Calculated properties

## cubic perovskite KUO3
r2SCAN+U results
largest atomic moment: 0.93 μB
magnetisation: 0.00 T
lead of parallel spins over the best other order: -16 meV per magnetic atom
experiment: ordered moment = 0.2 μB (for U, roughly, at a low temperature, by neutron diffraction, on a powder)